DFT results

At the optB88-vdW level, ZnSnGePAs [No. 1] ((001) plane strained biaxially by +2%, remaining dimensions unchanged) shows a N(E) within ~0.2 eV of E_F of 0.038 states/eV per atom.
According to PBEsol, Ca8BiAsTe4Br2 [No. 21] has a calculated E_gap of 0.58 eV.
According to MGGAC, Fe4IrAl5 [No. 123] (+1.6% (001) biaxial strain) has a calculated E_gap of 0.00 eV.
At the MEAM (force field) level, titanium carbide (TiC) [No. 194] (2 GPa) shows a volume per atom of 11.0 Å³/atom. In the lab, TiC (Fm-3m) at ambient pressure shows a volume of 10.13 Å³/atom (diffraction).
According to vdW-DF3-opt1, PbZn4Te5 [No. 166] (4 GPa) has a calculated E_gap of 0.00 eV.
According to PBEsol, HfZrMo4O16 [No. 5] (20 GPa) has a calculated minimum vertical band gap of 2.846 eV.
According to PBEsol+SOC, Fe2AlB2 MAB phase has a magnetic moment of 0.47 Bohr magnetons per atom. As measured, it has a net moment of 0.48 μB/atom (at 2 K, by magnetometry, on a single crystal).
At the MVS level, Be2PN3 [No. 36] shows an effective mass of electrons of 0.54 m0.
According to MACE-MPA-0 (machine-learned potential), Na2YLaO4 [No. 10] has a G_H of 43.50 GPa, an E_Hill of 107.9 GPa, a Poisson's ratio from the Hill-averaged bulk and shear moduli of 0.240, a polycrystalline longitudinal elastic wave velocity v_l of 5.292 km/s, a polycrystalline transverse sound velocity of 3.093 km/s and a Debye temperature from elastic wave velocities of 410.3 K.
According to HSE12s, ScInSi2O7 [Imma] (-3% biaxial strain in the (001) plane) has a calculated E_gap of 5.12 eV.
According to PBEsol, HfZr5N6 [No. 189] has a single-crystal elastic constant C33 of 471.4 GPa, a single-crystal elastic constant C44 of 101.1 GPa, a Poisson's ratio from the Hill-averaged bulk and shear moduli of 0.347, a polycrystalline longitudinal elastic wave velocity v_l of 6.488 km/s, a polycrystalline transverse sound velocity of 3.138 km/s and a Debye temperature from elastic wave velocities of 448.2 K.
At the AM05 level, A15 trichromium silicide (+3% (001) biaxial strain) shows a N(E) within ~0.2 eV of E_F of 0.719 states/eV per atom, an elastic strain energy of 32.53 meV atom⁻¹ and a mean in-plane stress (negative in compression) of 15.15 GPa.